DFT results

The (110) face of gadolinium nitride (GdN) (space group Fm3̄m, cubic) (d_slab = 5.2 Å) was studied in PBEsol, where its surface energy equals 2.35 J/m2.
The (0001) surface of SiGe (space group R-3m) (12.9 Å film, hydrogen-capped) was studied in PBE, where its electron affinity equals 3.65 eV.
Within WC, a (001)-oriented rock-salt AgCl surface (space group Fm3̄m, cubic) (d_slab = 5.4 Å) is found to have a calculated band gap of 1.27 eV. In experiments on bulk AgCl (Fm-3m), the band gap is 3.0 eV.
A (001) film of Cu3Al2 (about 10 Å thick ({103} on the underlying tetragonal axes), with Co for the outermost Al) was studied in PW91, where its net magnetic moment equals 0.23 μB/atom.
Within PBE, a Fe_Mn center in lithium cobalt manganese oxide (LiCoMnO₄) (space group Imma, orthorhombic) (1/4 substitution) is found to have a net spin moment of the cell of 11 μB and a largest spin moment on one atom of 2.475 μB.
Within PET-MAD-S 1.6 (machine-learned potential), a P_Ge center in ordered Sn₀.₁₂₅Ge₀.₁₂₅Si₀.₇₅ (space group P4̄2m, tetragonal) (1/4 substitution) is found to have a substitution energy of 0.15 eV.
Within LDA, the Ni-Cu compound Ni₂Cu (space group P3̄m1, trigonal) (remark: doubtful: it includes the strain energy of another functional's geometry) is found to have a formation energy of 0.07 eV/atom.
The (001) surface of Ga2Al2SiO8 (space group C2/m) (7.4 Å film) was studied in PBEsol, where its electron affinity equals 5.02 eV.
Within PBEsol, the (001) face of cesium silicide (CsSi) (space group Cmcm, orthorhombic) (d_slab = 11.7 Å) is found to have a surface energy of 0.32 J/m2.
Within PBEsol, the (100) surface of HfTiCSi (space group Pmn21) (9.1 Å film) is found to have a work function of 3.37 eV.
Within PBE, a neutral V_Sn center (site 2 of 2) in tin oxide (SnO₂) (space group Cmmm, orthorhombic) ((110)-oriented, in-plane biaxial strain of -2.4%, supercell size 24 atoms) is found to have a mean outward shift of the defect site's first shell of neighbours of 0.023 Å and a largest shift of a host atom of 0.068 Å.
A (111) film of Li2Te (about 11 Å thick) was studied in LDA, where its electron affinity equals 1.89 eV.
Within PBE, a neutral V_Ca center in calcium lanthanum aluminum oxide (CaLaAlO₄) (space group I4mm, tetragonal) (35-atom supercell) (remark: doubtful: the moment doesn't fit the electron count, so bands are partly filled on this k-mesh) is found to have a net spin moment of the cell of 1.613 μB and a largest spin moment on one atom of 0.142 μB.
A neutral V_N center (site 1 of 6) in indium gallium nitride (InGa₅N₆) (space group P3m1, trigonal) (36-atom supercell) was studied in PBE, where its calculated widest gap near the Fermi level equals 1.075 eV and its calculated gap between filled and empty levels equals 0.000 eV.
A neutral Sb vacancy in Ga4SbAs3 (space group P3m1) (32-atom cell, from the pure elements) was studied in PBEsol (remark: doubtful), where its formation energy equals 2.13 eV.
The (010) face of hafnium tin oxide (HfSnO₄) (space group Cmmm, orthorhombic) (d_slab = 6.8 Å) was studied in PBEsol, where its calculated smallest direct gap equals 2.714 eV.